First-principles data

Compound	Symmetry	System	lab value	Functional	Volume [Å^3/atom]
Ir4CoY	Cmmm, orthorhombic	at p = 10 GPa	-	r²SCAN	15.7
ordered LaAs0.8Sb0.2	I4/mmm, tetragonal	biaxial ε_∥ = +0.75%, (001) plane	-	SG4	29.7
Mg4GeTeSe4	I4/m, tetragonal	-	-	r²SCAN	22.0
BiAlO3	R3m	-	-	HSE06	11.2
WZr4N4	I4/m, tetragonal	-	-	r²SCAN	12.7
vysotskite (PdS)	P42/m	+1.2% uniaxial strain along [100]	unstrained PdS (P42/m): volume = 17.07 Å³/atom (diffraction)	BEEF-vdW	18.1
Al5Rh2Ti	Cm, monoclinic	-	-	HSE12s	14.7
Al4Ga2P3As3	Pm, monoclinic	biaxial ε_∥ = -1.5%, (001) plane	-	PBEsol	21.1
GeSi10C5	P3m1, trigonal	at p = 16 GPa	-	r²SCAN	11.5
Nb2WS6	P-6m2, hexagonal	-	-	r²SCAN+D3(BJ)	19.3
ErYbLi2F8	I-4, tetragonal	-	-	SevenNet-0 (machine-learned potential)	12.2
Cu2Ir7Sr3	R-3m, rhombohedral	at p = 2.5 GPa	-	HSE12s	17.5
Pt7Co6Fe	C2/m, monoclinic	biaxial ε_∥ = +2%, (001) plane	-	PET-OMat-S (machine-learned potential)	13.8
AuNaTe2	C2/m, monoclinic	-	-	r²SCAN	31.7
ZnAuRhTa	I-4m2, tetragonal	-	-	PET-OMat-S (machine-learned potential)	15.7
TlInCl6	C2	-	-	rev-vdW-DF2	27.3
Zr2HfSiC4	P3m1, trigonal	at p = 2.5 GPa	-	PBEsol	14.3
SrSiO3	Pm-3m	-1.5% biaxial strain in the (001) plane	unstrained SrSiO3 (C2/c): volume = 14.92 Å³/atom (293 K, diffraction)	r²SCAN0	9.5
Ba3SSe2	Immm, orthorhombic	-	-	PBEsol	34.1
NbLa4As2Te	P2/m, monoclinic	-	-	PET-MAD-S 1.6 (machine-learned potential)	30.3
NiPtRu4	P3m1, trigonal	-	-	r²SCAN	13.4
LaBiIn2O6	Pmn21	-0.5% biaxial strain in the (010) plane	-	PET-OMAD-S (machine-learned potential)	13.9
In5CoY	P4/mmm, tetragonal	uniaxially strained by +1.6% along [001]	-	PET-OMat-S (machine-learned potential)	22.7
MgBaSbH	P4/nmm, tetragonal	-	-	PBEsol+D3	23.9
Al4Ni3	R-3m, rhombohedral	-	-	r²SCAN	14.3
TiO2	I41/amd, tetragonal	-	TiO2 (P42/mnm): volume = 10.41 Å³/atom (diffraction)	GFN1-xTB (tight binding)	21.2
VNaF3	Imma, orthorhombic	-	-	CHGNet 0.3.0 (machine-learned potential)	13.3
C16H6S6	C2/c	at 1.5 GPa	C16H6S6 (C2/c) at ambient pressure: volume = 12.73 Å³/atom (160 K, diffraction)	r²SCAN+D3(BJ)	11.6
MoNb2Al	P4/mmm, tetragonal	-	-	r²SCAN	16.8
AlFe2ScO6	P4/mmm, tetragonal	-	-	r²SCAN	10.3
SnZrLi8O8	Amm2, orthorhombic	-	-	HSE06	10.5
CuAuPt4Co2	P4mm, tetragonal	biaxial ε_∥ = -3%, (110) plane	-	PET-OMat-S (machine-learned potential)	14.0